AgMg2AlTe4 (space group I-42m) was studied in HSEsol, where its formation energy equals -0.74 eV atom⁻¹.
ScHf2Sn (space group Cmcm) was studied in DFT-r2SCAN, where its formation energy equals -0.30 eV atom⁻¹.
zinc-blende InP (space group F-43m) was studied in HSE06+D3, where its formation energy equals -0.29 eV atom⁻¹. When it is measured, the formation enthalpy is -75 kJ/mol (298 K, thermochemical tables).
Within DFT-HSE06, PbHo2O2 (space group I4/mmm) is found to have a formation energy of -2.71 eV atom⁻¹.
Nb2Ga4C5 (space group R-3m) was studied in DFT-r2SCAN, where its formation energy equals 0.11 eV atom⁻¹.
Within DFT-r2SCAN, ordered Mg0.2Zn0.8S (space group P3m1) is found to have a formation energy of -1.11 eV atom⁻¹.
Within DFT-r2SCAN, GdRuSn (space group P4/nmm) is found to have a formation energy of -0.58 eV atom⁻¹.
Co2Ga3 (space group P-3m1) was studied in DFT-r2SCAN, where its formation energy equals -0.16 eV atom⁻¹.